Simulation summary

C$_{10}$H$_{10}$Cl$_{4}$N$_{2}$Pt [#12], at 3 GPa / r2SCAN+D3(BJ) / volume: 10 Å³/atom [observed: C10H10Cl4N2Pt (C2/m) at ambient pressure: volume = 11.74 Å³/atom (173 K, diffraction)]
InAlPSb [P-4m2] / r2SCAN / volume: 27 Å³/atom
Co1 Pd2 [#12], spins ferromagnetic / PBEsol / volume: 13 Å³/atom
CdI2-type titanium(IV) telluride, -3% biaxial strain in the (11-20) plane / r2SCAN+D3(BJ) / volume: 26 Å³/atom [observed: unstrained TiTe2 (P-3m1): volume = 26.76 Å³/atom (diffraction)]
Li1 O4 Sc1 Zn2 [#40] / MACE-MPA-0 (machine-learned potential) / volume: 12 Å³/atom
argon (Ar) [#229], at 2 GPa / PBEsol+D3 / volume: 28 Å³/atom
Pt1 Si1 Ti1 [#186] / r2SCAN / volume: 15 Å³/atom
ZnY2Pd3 [P4/mmm] / PET-OMat-S (machine-learned potential) / volume: 19 Å³/atom